First-principles data

Au₃CoKC₆N₆ in P312 by vdW-DF2 (remark: doubtful: the run may have ended in a false, metastable or unconverged electronic or spin state) -> volume 19.4 Å³ per atom [lab value: volume 18.54 Å³/atom (diffraction)]
CuMn₂Ge in P4/mmm, spins parallel by LDA -> largest spin moment on one atom 2.391 μB
Al₃NiCoIrZr₃ in P6̄ by MS0 (remark: doubtful: it includes the strain energy of another functional's geometry) -> energy of formation -0.76 eV per atom
Os₂PuGe₂ in I4/mmm by PET-OMat-S (machine-learned potential) -> elastic constant C44 63.73 GPa, Poisson's ratio (Hill average) 0.331, longitudinal speed of sound in a polycrystal 4.011 km/s, transverse speed of sound in a polycrystal 2.015 km/s, elastic Debye temperature 255.7 K
BeMgSi₂As₄ in I4̄ by LDA -> mean electron mass 0.43 electron masses
AlGa₃BN₅ in R3m by r2SCAN+SOC -> computed smallest direct gap 2.882 eV
MnGeO₂ in Cmc2₁ by rev-vdW-DF2 -> volume 13.5 Å³ per atom
ScInB₂N₄ in I4̄2m by PBEsol -> shear modulus (Hill average) 58.73 GPa, Young's modulus (Hill average) 161.8 GPa, elastic constant C11 286.3 GPa, elastic constant C12 174.3 GPa, elastic constant C13 154.3 GPa
Zn₂Mg₃S₂Te₃ in Imm2 by PBEsol -> mean electron mass 0.17 electron masses
Fe₃N₂ in R3̄c by r2SCAN -> volume 8.5 Å³ per atom
C₉H₆FNO₃Te in P1̄ by HSE06+D3 (remark: doubtful) -> hole mass (harmonic mean over directions) 2.981 m_e
Cu₂NiPd₉ in P4/mmm by PBEsol -> net moment 0.11 μB per atom
Ga₂Ti₂Fe in P4/mbm, -3% biaxial strain in the (001) plane by PET-OMat-S (machine-learned potential) -> energy relative to the unstrained cell 15.15 meV/atom, mean in-plane stress, positive in tension -6.668 GPa
In₄B₂P₅As in P3m1 by SevenNet-0+D3(BJ) (machine-learned potential) -> volume 20.2 Å³ per atom
PtAg₂Sr in Cmcm by PET-OMat-S (machine-learned potential) (remark: without LO-TO splitting) -> top optical phonon 146 cm⁻¹
Cr₂TiS₆ in C2/m, -0.75% uniaxial strain along [010] by PBEsol+DMFT -> computed band gap 0.00 eV